Simulation summary

Fe₂UO₆ (No. 163) / r2SCAN meta-GGA / volume 11.4 Å³ per atom
high tridymite (silica) / HSE06 hybrid DFT / volume 16.9 Å³ per atom [experiment: volume = 15.23 Å³/atom (diffraction)]
Ti₂N (dititanium nitride) (No. 162) / r2SCAN meta-GGA / volume 12.2 Å³ per atom [experiment: Ti2N (I41/amd): volume = 12.58 Å³/atom (diffraction)]
SrCaZn4 (Imm2) / r2SCAN meta-GGA / volume 22.0 Å³ per atom
K2NaCuO2 (P42/mnm) / GGA-PBE / volume 20.4 Å³ per atom
Cs₂PbZnF₆ (No. 225) / GGA-PBE / volume 19.1 Å³ per atom
Y₂Mo₂Co₁₅ (No. 166) / r2SCAN meta-GGA / volume 13.0 Å³ per atom
TlBr (I41md) / vdW-DF-cx / volume 35.0 Å³ per atom [experiment: TlBr (Pm-3m): volume = 31.52 Å³/atom (diffraction)]
UZrN₂ (No. 166) / GGA-PBE / volume 13.2 Å³ per atom
Cs3Hf2Cl9 (P63/mmc) / r²SCAN+rVV10 / volume 29.6 Å³ per atom
LiCoSbO4 (P4122) / r²SCAN+U / volume 11.1 Å³ per atom
double perovskite Sr₂CoIrO₆ (No. 12) / r2SCAN meta-GGA / volume 12.0 Å³ per atom
YTaO₃(TeO₃) (No. 11) / GGA-PBE / volume 17.2 Å³ per atom
Rb₂GeSe₃ (No. 12) / r²SCAN+rVV10 / volume 33.5 Å³ per atom [experiment: volume = 33.99 Å³/atom (diffraction)]
KBiPt₂O₆ (No. 12) / r²SCAN+rVV10 / volume 17.0 Å³ per atom
Ba2Pt (P-3m1) / r2SCAN meta-GGA / volume 46.1 Å³ per atom
Fe₃Cr₈S₁₆ (No. 115) / r2SCAN meta-GGA / volume 18.1 Å³ per atom
SbAsO₄ (No. 14) / r2SCAN meta-GGA / volume 14.2 Å³ per atom [experiment: SbAsO4 (P21/m): volume = 14.65 Å³/atom (diffraction)]
LiAcSe₂ (No. 166) / r2SCAN meta-GGA / volume 28.2 Å³ per atom
Ti₂Ir₆B (No. 225) / r2SCAN meta-GGA / volume 13.7 Å³ per atom
TaRhSb (Pnma) / r2SCAN meta-GGA / volume 17.5 Å³ per atom
HfTa₂W₂C₅ (No. 194) / r2SCAN meta-GGA / volume 11.1 Å³ per atom
KBa₃SnSb (No. 160) / r²SCAN+rVV10 / volume 47.7 Å³ per atom
Cs₂OsO₄Cl₂ (No. 160) / r²SCAN+rVV10 / volume 28.6 Å³ per atom